Computed values

Formula & Space group & measured & Functional & Remark & Result \\
\hline
CuNiO2 & C2/m & - & r2SCAN+U & - & density 6.65 g/cm³; energy above competing phases 26 meV/atom \\
CsScO2 & I-42d & - & G0W0 from r2SCAN & - & least direct gap by G0W0 from r2SCAN 5.95 eV; excess of the least direct gap over the band gap by G0W0 from r2SCAN 0.00 eV \\
Li4ZnP2 & R3m & - & hybrid DFT (HSE06) & - & theoretical least direct gap 2.07 eV; density 2.61 g/cm³; energy above competing phases 21 meV/atom \\
YAlTe3 & No. 160 & - & optB86b-vdW & - & density 4.94 g/cm³; energy above competing phases 42 meV/atom \\
MgCu2 & Fd-3m & volume 14.42 Å³/atom (diffraction) & DFT (r2SCAN) & - & volume 14.0 Å³/atom \\
YNbB4 & P6/mmm & - & phonons alone in PBEsol, at 300 K & - & mean free path of electrons at 300 K 25.6 nm \\
RbLiCdO2 & No. 12 & - & r2SCAN, averaged at 300 K & - & mean hole mass 2.53 mₑ \\
PbO & No. 15 & PbO (P4/nmm): smallest direct gap 2.84 eV (300 K, optical absorption) & r2SCAN+rVV10 & - & theoretical least direct gap 2.37 eV \\
Pd3Pb2S2 & R-3m & - & PET-OMAD, Reuss's bound at 300 K (on a structure that the potential relaxed and DFT didn't) & - & Reuss bulk modulus at 300 K by a learned potential 61 GPa \\
Cs2LiPS4 & No. 44 & - & DFT (r2SCAN) & - & electronic permittivity by r2SCAN 3.23 \\
GaPBr4Cl4 & No. 115 & - & r2SCAN+rVV10 & - & density 3.21 g/cm³; cohesive energy 2.62 eV/atom \\
ScPt & Cmcm & ScPt (Pm-3m): formation enthalpy -209.6 kJ/mol & DFT (r2SCAN) & - & energy of formation -1.32 eV/atom \\
Ac2O2(C4O4) & No. 12 & - & r2SCAN+rVV10 & - & net moment 0.00 μB/atom \\
BaPbSn2 & No. 123 & - & DFT (r2SCAN) & - & density 7.64 g/cm³; energy above competing phases 129 meV/atom; cohesive energy 3.24 eV/atom; states at Fermi level 0.21 per eV per atom \\
CsSb(OH)4 & No. 5 & - & hybrid DFT (HSE06) & without LO-TO splitting & top optical phonon 3723 cm-1 \\
LuScNi2B8 & No. 38 & - & DFT (PBEsol) & - & volume 8.8 Å³/atom \\
ZrNbC2 & No. 166 & - & DFT (r2SCAN) & - & net moment 0.00 μB/atom \\
H3BO3 & No. 148 & - & BSE on r2SCAN & - & linear dichroism of the O K edge 4.876 Mb; depth of the O K edge's first peak under the conduction band by the Bethe-Salpeter equation 2.4 eV \\
LiGaSe2 & No. 140 & - & HSE06+D3 & - & net moment 0.00 μB/atom \\
AsTeI & No. 11 & - & r2SCAN+D4 & - & holes' least distance to the next band, among the states near their edge 0.23 eV; hole mass in the lightest direction 0.49 mₑ; hole mass in the heaviest direction 2.32 mₑ; holes' distance to the next band at their edge 0.58 eV; mean electron mass within the layers 0.27 mₑ \\
AgTi3S6 & R-3 & - & r2SCAN+rVV10, from the Fermi surface & - & mean plasma frequency 2.29 eV \\
CsZr2Te6 & No. 71 & - & DFT (LDA) & - & net moment 0.00 μB/atom \\
cubic K2SnCl6 & - & - & DD-r2SCANH with spin-orbit coupling & - & excess of the least direct gap over the band gap by DD-r2SCANH 0.00 eV \\
YRhH3 & Cmcm & - & DFT (PBEsol) & - & energy of formation -0.70 eV/atom \\